Simulation summary

AlB2-type MnB2 (space group #191), Pd_Mn center, 1 of 8 replaced | DFT-r2SCAN (remark: not the ground state) | unit-cell edge length a: 3.002 Å | c-axis length: 3.162 Å | mean dopant–neighbour distance over the 12 closest atoms: 2.405 Å | lattice volume change on a per-atom basis: 3.719 %
rhombohedral ZrSeHI (space group #160) | r2SCAN+D3(BJ) | unit-cell edge length a: 3.685 Å | c-axis length: 21.18 Å | D_calc: 5.963 g/cm^3 | average distance from each atom to its closest neighbor: 2.472 Å | mean interlayer spacing ⟨d⟩: 7.059 Å
L12 Al3Ti, Mg_Al center, 1 of 24 replaced | DFT-r2SCAN | unit-cell edge length a: 3.969 Å | mean dopant–neighbour distance over the 12 closest atoms: 2.834 Å | lattice volume change on a per-atom basis: 0.944 %
orthorhombic In3Zn3Sc2 (space group #47), Lu_Sc center, 1 of 8 replaced | DFT-r2SCAN | unit-cell edge length a: 4.271 Å | b-axis length: 4.283 Å | c-axis length: 8.503 Å | mean dopant–neighbour distance over the 12 closest atoms: 3.049 Å | lattice volume change on a per-atom basis: 0.742 %
ZnWO4 (space group P2/c), As substituting for O (2-fold site), 1 in 16 | DFT-r2SCAN | unit-cell edge length a: 4.800 Å | b-axis length: 7.104 Å | c-axis length: 4.818 Å | average distance from the dopant site to its nearest neighbor: 2.356 Å | lattice volume change on a per-atom basis: 24.70 %
Hf6CoP2 (space group P31m), Mo substituting for Hf (14-fold site), 1 in 18 | DFT-r2SCAN | unit-cell edge length a: 7.225 Å | c-axis length: 3.497 Å | mean dopant–neighbour distance over the 2 closest atoms: 2.473 Å | lattice volume change on a per-atom basis: -1.383 %
c-Hf3N4 | DFT-r2SCAN | unit-cell edge length a: 6.708 Å [lab value: a = 6.701 Å (powder X-ray diffraction)]
trigonal AlNi (space group #164) | DFT-PBEsol | unit-cell edge length a: 2.672 Å | c-axis length: 12.37 Å
monoclinic BiLa3O3 (space group #12) | DFT-HSE06 | unit-cell edge length a: 13.91 Å | b-axis length: 4.142 Å | c-axis length: 12.39 Å | conventional unit-cell parameter β: 118.7 degrees
tetragonal CoMg2H5 | DFT-HSE06 | unit-cell edge length a: 4.398 Å | c-axis length: 6.509 Å [lab value: a = 4.463, c = 6.593 Å (CoMg2H5 type)]
hexagonal InNbS2 (space group #187) | DFT-r2SCAN | unit-cell edge length a: 3.328 Å | c-axis length: 8.714 Å | D_calc: 5.400 g/cm^3 | average distance from each atom to its closest neighbor: 2.554 Å | minimum nearest-neighbour distance: 2.472 Å
Cr3Si-type PtTi3, Au_Ti center, 1 of 24 replaced | DFT-PBEsol | unit-cell edge length a: 4.983 Å | mean dopant–neighbour distance over the 14 closest atoms: 2.910 Å | lattice volume change on a per-atom basis: 0.083 %
rhombohedral B4PAsSb2 (space group #160) | DFT-r2SCAN | unit-cell edge length a: 3.512 Å | c-axis length: 34.50 Å | D_calc: 5.307 g/cm^3 | average distance from each atom to its closest neighbor: 2.078 Å | minimum nearest-neighbour distance: 1.937 Å
tetragonal Al3Co3NbTa (space group #99), Ni_Co center (next to 4 Al, 4 Co and 4 Ta), 1 of 12 replaced | DFT-r2SCAN | unit-cell edge length a: 3.859 Å | c-axis length: 7.559 Å | mean dopant–neighbour distance over the 12 closest atoms: 2.682 Å | lattice volume change on a per-atom basis: -0.016 %
tetragonal CoYSi (space group #129), Sc_Y center, 1 of 8 replaced | DFT-r2SCAN | unit-cell edge length a: 3.880 Å | mean dopant–neighbour distance over the 8 closest atoms: 2.791 Å
CsRbMg2Sb2 (space group P4mm) | DFT-r2SCAN | unit-cell edge length a: 4.918 Å | c-axis length: 8.837 Å
monoclinic Al2Cu2STe3 (space group #5) | DFT-r2SCAN | unit-cell edge length a: 12.92 Å | b-axis length: 5.853 Å | c-axis length: 5.862 Å
trigonal Au2V4CN (space group #164) | DFT-r2SCAN | unit-cell edge length a: 2.933 Å | c-axis length: 13.18 Å | D_calc: 10.55 g/cm^3 | average distance from each atom to its closest neighbor: 2.196 Å | minimum nearest-neighbour distance: 1.979 Å
rhombohedral GaHf2N (space group #166) | DFT-r2SCAN | unit-cell edge length a: 3.201 Å | c-axis length: 20.78 Å | D_calc: 11.90 g/cm^3 | average distance from each atom to its closest neighbor: 2.398 Å | minimum nearest-neighbour distance: 2.241 Å
cubic Fe13Ge3 (space group #221), Pd_Fe center (site 4 of 4), with 7.69% palladium | DFT-r2SCAN | unit-cell edge length a: 5.813 Å | mean dopant–neighbour distance over the 8 closest atoms: 2.576 Å | lattice volume change on a per-atom basis: 2.133 %
trigonal CoRu (space group #156) | DFT-r2SCAN | unit-cell edge length a: 2.635 Å | c-axis length: 20.52 Å
triclinic ordered Sn0.0625Ge0.6875Si0.25 (space group #1) | DFT-r2SCAN | unit-cell edge length a: 3.996 Å | b-axis length: 6.924 Å | c-axis length: 13.74 Å
rhombohedral AlZnCu2Sc4 (space group #166) | DFT-r2SCAN | unit-cell edge length a: 4.674 Å | c-axis length: 22.90 Å | D_calc: 4.590 g/cm^3 | average distance from each atom to its closest neighbor: 2.825 Å | minimum nearest-neighbour distance: 2.802 Å
Ta2FeB2 (space group P4/mbm) | DFT-r2SCAN | unit-cell edge length a: 5.900 Å | c-axis length: 3.231 Å [lab value: a = 5.862, c = 3.276 Å (powder X-ray diffraction refinement)]